Q: What does r²SCAN+U give for Ni₁₆SnSi₇O₃₂ in P4̄3m?
A: The net magnetization is 0.00 μB per atom.

Measurements on ZrTe (Pnma) find a volume of 24.20 Å³/atom (293 K, diffraction).
Task: estimate the r²SCAN+rVV10 result for MnP-type zirconium monotelluride in Pnma.
Answer: cell volume per atom 24.5 Å3/atom

Q: What does r²SCAN+rVV10 give for K₁₄Zn₃As₆O in R3̄?
A: The shear modulus μ is 7 GPa and the Young modulus is 19 GPa.

Task: estimate the r²SCAN+U result for BaV15F48 in P-1 (remark: the magnetic order is undecided).
Answer: net magnetization 0.45 μB per atom

Task: estimate the r²SCAN+rVV10 result for Mg3HgSe4 in Pm-3m.
Answer: incompressibility 70 GPa

Q: What does r2SCAN meta-GGA give for Pt₅Si₄ in P2₁/m?
A: The net magnetization is 0.00 μB per atom.

Task: estimate the HSE06 hybrid DFT result for barium metavanadate in Pbcn.
Answer: computed lowest direct bandgap 3.87 eV and computed E_g (with SOC) 3.87 eV

Q: What does r²SCAN+U give for La10Mg5Ga2Ge3O29 in P1?
A: The shear modulus μ is 86 GPa and the Young modulus is 217 GPa.

Task: estimate the r2SCAN meta-GGA result for Li₃Cd₂₈VSe₃₂ in P4̄2m.
Answer: density ρ 5.27 g cm⁻³, formation energy ΔE_cp relative to the most competing phases 35 meV per atom and crystal binding energy relative to isolated atoms 2.65 eV/atom

Task: estimate the r2SCAN meta-GGA result for PbBe2BPO7 in Pc.
Answer: density ρ 5.22 g cm⁻³, formation energy ΔE_cp relative to the most competing phases 29 meV per atom and crystal binding energy relative to isolated atoms 5.84 eV/atom

Task: estimate the HSE06 hybrid DFT result for Ba₃La₂GeS₄ in Cm.
Answer: computed E_gap 0.46 eV

Task: estimate the r²SCANh result for GdAg₂₄InAl₆F₄₈ in P1̄ (remark: the magnetic order is undecided).
Answer: largest atomic magnetic moment 6.84 μB and saturation magnetic polarisation J_s 0.08 T